Computed values

Measurements on unstrained MoN (P63mc) find a volume of 10.01 Å³/atom (diffraction). At the PBE level, δ-MoN (space group No. 186) (+0.5% [0001] uniaxial strain) shows a volume of 10.1 Å³ per atom.
According to PBE, Li6In5Al (space group P3m1) has a volume of 19.6 Å³ per atom.
According to rev-vdW-DF2, WAsI (space group No. 6) (-3% equibiaxial strain in (001)) has a volume of 22.4 Å³ per atom.
According to PBE, CuAu-ordered GaP$_{0.5}$As$_{0.5}$ has a volume of 22.2 Å³ per atom.
At the PBEsol level, ordered Zr$_{0.25}$Ti$_{0.75}$O$_{2}$ (space group No. 3) (at a pressure of 10 GPa) shows a volume of 10.1 Å³ per atom.
At the PBE+U level, Lu$_{4}$Mn$_{3}$O$_{10}$ (space group No. 139) shows a volume of 11.9 Å³ per atom.
According to LDA, In$_{2}$BSbAs$_{2}$ (space group No. 44) (-0.75% equibiaxial strain in (001)) has a volume of 23.8 Å³ per atom.
At the PBEsol level, ordered Mg$_{0.25}$Cd$_{0.5}$Zn$_{0.25}$S (space group No. 156) (+1.6% [11$\bar{2}$0] uniaxial strain) shows a volume of 22.9 Å³ per atom.
At the PBE level, Be$_{2}$YN$_{2}$Cl (space group No. 187) shows a volume of 11.9 Å³ per atom.
According to r2SCAN, Nb3WO8 (space group P2/m) (+1% biaxial strain in the (001) plane) has a volume of 11.7 Å³ per atom.
When Li2PdAl (F-43m) is measured, the volume is 13.72 Å³/atom (diffraction). At the LDA level, Li$_{2}$PdAl (space group No. 216) shows a volume of 13.3 Å³ per atom.
At the CHGNet 0.3.0 (machine-learned potential) level, ordered PbZr$_{0.5}$Ti$_{0.5}$O$_{3}$ (space group No. 99) (+1.2% equibiaxial strain in (001)) (remark: doubtful: it relaxed to a cell whose proportions differ from the given one's by over 8%) shows a volume of 14.6 Å³ per atom.
At the PBEsol level, ordered Hf$_{0.75}$Ti$_{0.25}$O$_{2}$ (space group No. 71) (+2.25% equibiaxial strain in (001)) shows a volume of 12.3 Å³ per atom.
According to MACE-MPA-0 (machine-learned potential), AuCuAl4 (space group I422) (+1% uniaxial strain along [001]) has a volume of 16.4 Å³ per atom.
At the PBEsol level, TiVSi4 (space group Amm2) (+1.2% biaxial strain in the (010) plane) shows a volume of 13.5 Å³ per atom.
At the PET-OMat-S (machine-learned potential) level, ordered Sc$_{0.6}$In$_{0.4}$N (space group No. 71) shows a volume of 12.1 Å³ per atom.
At the PBE+D3(BJ) level, InB3N4 (space group P-6m2) shows a volume of 11.9 Å³ per atom.
According to r2SCAN, LiTaF$_{3}$ (space group No. 194) (-1.6% [1$\bar{1}$00] uniaxial strain) has a volume of 17.2 Å³ per atom.
According to PBE, SrMn3Ni6P5 (space group P63/mmc) has a volume of 13.1 Å³ per atom.
At the r2SCAN+D3(BJ) level, ordered Cd$_{0.5}$Zn$_{0.5}$O (space group No. 156) shows a volume of 13.9 Å³ per atom.
According to PET-MAD-S 1.6 (machine-learned potential), Na$_{2}$SrSiS$_{4}$ (space group No. 82) has a volume of 24.9 Å³ per atom.
According to SevenNet-0 (machine-learned potential), SnSb$_{2}$O$_{6}$ (space group No. 146) (R3 atomic arrangement with 80% mixed pairs) has a volume of 15.4 Å³ per atom.
According to PET-OMAD-S (machine-learned potential), Ga2Al2P3As (space group Cm) (+1% uniaxial strain along [001]) has a volume of 21.0 Å³ per atom.
According to MACE-MPA-0+D3(BJ) (machine-learned potential), NaZnCO$_{3}$F (space group No. 187) (at a pressure of 6 GPa) has a volume of 10.9 Å³ per atom.